Calculated properties

compound & symmetry & system & method & remark & result & lab value \\
\hline
HfZn & Pm-3m & - & HSE03 & - & calculated energy gap 0.00 eV & - \\
Ru4Ge3C & R3 & +1.5% uniaxial strain along [0001] & PET-OMat-S (machine-learned potential) & without LO-TO splitting & highest Γ-point phonon frequency 534 1/cm & - \\
Ta4WN5 & P-6m2, #187 & uniaxial strain ε = +1% along [0001] & r²SCAN & - & average Poisson strain -0.221 % & - \\
Li2NbOsO6 & R3 & -2.4% biaxial strain in the (0001) plane, other dimensions held & PBE & - & spin polarization near the Fermi level 41.62 %; largest single-site spin moment (m_max) 1.573 Bohr magnetons; elastic strain energy 12.72 meV/atom; average in-plane stress (tensile positive) -7.810 GPa & - \\
Na2LaYO4 & C2/m, #12 & uniaxial strain ∥ [100]: -3%, transverse dimensions constant & SevenNet-l3i5 (machine-learned potential) & - & elastic strain energy 4.089 meV/atom; stress along the uniaxial loading direction (positive for tension) -2.866 GPa & - \\
Hf3Zr2N5 & R-3m & -1.5% biaxial strain in the (0001) plane, other dimensions held & PBE & - & D(E) averaged from about 0.2 eV below to about 0.2 eV above EF 0.325 states/eV per atom; average in-plane stress (tensile positive) -9.698 GPa & - \\
cerium(III) vanadium(III) oxide (CeVO3) & Pm-3m, #221 & - & TPSS & doubtful & largest single-site spin moment (m_max) 1.556 Bohr magnetons & - \\
AuBr & I41/amd & - & HSE06 & - & calculated minimum direct band gap 2.703 eV & - \\
zirconium dialuminide (ZrAl2) & P6/mmm, #191 & - & LDA & - & D(E) averaged from about 0.2 eV below to about 0.2 eV above EF 0.380 states/eV per atom; average electron speed at the Fermi level 6.464 10⁵ m/s & - \\
YLuSi2O7 & C2/c, #15 & - & vdW-DF-cx & doubtful: it includes the strain energy of another functional's geometry & heat of formation -3.30 eV atom⁻¹ & - \\
δ-vanadium(III) nitride & - & - & LDA & - & compression modulus 365 GPa & VN (Fm-3m): bulk modulus = 267.7 GPa (film, from elastic constants measured by line-focus acoustic microscopy) \\
rhombohedral dibismuth triselenide & R-3m, #166 & - & PBE+D3 & - & volume per atom 29.1 Å³/atom & volume = 28.38 Å³/atom (diffraction) \\